DFT results

Task: estimate the vdW-DF3-opt2 result for TbIG garnet (remark: 4f moments left out).
Answer: spin contribution to the Fe magnetic moment 3.48 Bohr magnetons

Task: estimate the SCAN result for cubic dilithium sulfide.
Answer: average volume per atom 15 A^3/atom
Experimentally, Li2S (Fm-3m) has a volume of 15.62 Å³/atom (diffraction).

Q: What does DFT (PBE) give for Bi2Mg2Ca (P-3m1)?
A: The heat of formation is -0.6 eV atom⁻¹.

Task: estimate the DFT-LDA result for europic fluoride (Pnma).
Answer: magnetization M 1.5 μB per atom

Q: What does B3LYP give for indium monophosphide?
A: The shear modulus (isotropic average) is 35.3 GPa, the isotropic modulus of elasticity E is 88.6 GPa, the isotropic Poisson's ratio is 0.255, the elastic tensor component C11 is 91.8 GPa, the elastic tensor component C12 is 44.4 GPa and the elastic tensor component C13 is 44.4 GPa.
Measurements on it find a shear modulus of 33 GPa, a Young's modulus of 93.8 GPa (zincblende, isotropic polycrystal average), a Poisson's ratio of 0.36, a C11 of 101.1 GPa (298 K) and a C12 of 58 GPa (cubic, single crystal, 298 K).

Task: estimate the revTPSS result for ZrCl3 (P63/mcm) (remark: it relaxed far from the starting structure).
Answer: magnetization M 0.0 μB per atom

Q: What does DFT (PBEsol) give for CuInTe2 (I-42d)?
A: The longitudinal velocity of sound is 3.60 km/s, the transverse speed of sound is 1.85 km/s and the Debye temperature TD is 198 K.
Experimentally, CuInTe2 (I-42d) has a longitudinal speed of sound of 3.52 km/s (at room temperature, by ultrasonic pulse-echo, on a polycrystal), a transverse speed of sound of 1.85 km/s (at room temperature, by ultrasonic pulse-echo, on a polycrystal) and a Debye temperature of 195 K (calorimetric, specific heat).

Task: estimate the HSEsol result for Cs2AgBiCl6 double perovskite (Fm-3m).
Answer: average volume per atom 31 A^3/atom
When it is measured, the volume is 31.43 Å³/atom (293 K, diffraction).

Q: What does HSEsol give for Na6Si3OS8 (P2_1/c)?
A: The a-axis lattice constant is 6.766 angstrom, the lattice parameter b is 14.276 angstrom, the unit-cell parameter c is 17.387 angstrom and the β is 112.20 degrees.

Q: What does r²SCAN+D3 give for barium dihydride (Pnma)?
A: The average volume per atom is 18 A^3/atom.
When BaH2 (Pnma) is measured, the volume is 18.54 Å³/atom (diffraction).

Task: estimate the LC-ωPBE result for zinc-blende CuCl (F-43m) (on the r2SCAN structure).
Answer: calculated minimum direct energy gap 7.57 eV
As measured, CuCl (F-43m) has a band gap of 3.4 eV.

Q: What does B3LYP give for A15 AuZr3?
A: The heat of formation is -0.3 eV atom⁻¹.